First-principles data

According to PBEsol, Fe5Al3 [Im-3m] (+1% (001) biaxial strain) has a magnetization M of 0.6 μ_B/atom.
According to PET-OMat-S (machine-learned potential), La3PbN2 [I4/mmm] has a cell volume per atom of 25 A^3/atom.
According to r²SCAN, BaMgIn3 [I-4m2] (at 3 GPa) has a cell volume per atom of 28 A^3/atom.
According to HSE06, NaLi2Rh3S6 [R-3] (under uniaxial strain of +1.6% in the [0001] direction) (remark: doubtful: the k-points may have missed a band edge, or a crossing of bands) has a calculated Eg (direct) of 2.189 eV.
According to HSE06, K2TiPoO6 [Fm-3m] has a cell volume per atom of 13 A^3/atom.
At the rVV10 level, C3H3BrN2O3 [P21/m] shows a cell volume per atom of 12 A^3/atom.
According to r2SCAN0, wurtzite MgTe (under uniaxial strain of -4.5% in the [11-20] direction) has a calculated Eg (direct) of 4.232 eV, a strain-induced change in total energy of 8.802 meV/atom and a uniaxial stress (tension positive) of -1.948 GPa. In the lab, unstrained MgTe (β, wurtzite, P63mc) shows a band gap of 3.49 eV (direct).
According to rev-vdW-DF2, SnMoS4 [Pmma] has an electronic DOS in a window of about ±0.4 eV centered on the Fermi energy of 0.347 states/eV per atom.
According to r2SCAN+D3(BJ)-ATM, Ti3Ir [Fm-3m] (remark: not the ground state) has a cell volume per atom of 16 A^3/atom. Experimentally, Ti3Ir (Pm-3n) has a volume of 15.71 Å³/atom (diffraction).
According to HSE06, MgMoN2 [P63/mmc] has a lattice parameter along the a axis of 2.893 Å, a lattice constant c of 10.49 Å, a crystallographic density Dx of 6.475 g/cm^3, a mean nearest-neighbour distance of 2.113 Å, a minimum distance from Mg to its nearest neighbors of 2.145 Å and a longest Mg–X distance (X = first-shell neighbor) of 2.145 Å. In experiments on it, a = 2.911, c = 10.55 Å (298 K, diffraction).
According to PET-OMAD-S (machine-learned potential), HfRuRhIn [P-43m] ((111)-plane biaxial strain: +3%, cell clamped out of plane) has a strain-induced change in total energy of 36.51 meV/atom and an average in-plane stress (tensile positive) of 11.16 GPa.
At the r²SCAN level, Pd3AgSn2Sb6 [R-3] shows an electronic DOS in a window of about ±0.4 eV centered on the Fermi energy of 0.477 states/eV per atom.
According to PET-OMAD-S (machine-learned potential), BaZn2Si2O7 [Cmcm] ([100]–[001] shear strain: +3%) has a strain-induced change in total energy of 1.845 meV/atom and a shear stress of 1.401 GPa.
At the LDA level, CoPdHf3Si4 [Cm] shows an electronic DOS in a window of about ±0.2 eV centered on the Fermi energy of 0.493 states/eV per atom.
At the r²SCAN level, Ag2HgSiSe3Te [Cm] (-1.5% biaxial strain in the (010) plane) shows a strain-induced change in total energy of 2.752 meV/atom and an average in-plane stress (tensile positive) of -1.056 GPa.
At the LDA level, antiperovskite Ba3SnO [Pm-3m] (under uniaxial strain of +3% in the [001] direction) shows a strain-induced change in total energy of 6.100 meV/atom and a uniaxial stress (tension positive) of 2.086 GPa.
At the HSE06 level, Cu2MnSiSe4 [I-42m] shows a maximum spin magnetic moment on a single atom of 4.439 μB.
At the HSE06 level, Li4B4TeSSe6 [P1] shows a cell volume per atom of 18 A^3/atom.
According to HSE06, Pd7Pb [Fm-3m] (at 6 GPa) has a calculated energy gap of 0.0 eV.
At the r2SCAN+rVV10 level, MoW2Al6 [C222] (at 6 GPa) shows a calculated energy gap of 0.0 eV.
According to MACE-MPA-0 (machine-learned potential), ZrTi2MoZn2 [Cmmm] (under uniaxial strain of +3% in the [001] direction, other dimensions fixed) has a strain-induced change in total energy of 9.472 meV/atom and a uniaxial stress (tension positive) of 6.009 GPa.
At the PBEsol level, Ru3Co2 [I4/mmm] (under uniaxial strain of -2.4% in the [001] direction) shows a lattice parameter along the a axis of 2.638 Å, a lattice constant c of 17.37 Å, a crystallographic density Dx of 11.57 g/cm^3, a mean nearest-neighbour distance of 2.502 Å, a minimum distance from Co to its nearest neighbors of 2.413 Å and a longest Co–X distance (X = first-shell neighbor) of 2.638 Å.
According to HSE06, Ag2SnSiTe4 [P1] (+3% uniaxial strain along [010]) has a calculated energy gap of 0.5 eV.
At the r2SCAN+rVV10 level, Ag6Au2In [Immm] shows a calculated energy gap of 0.0 eV.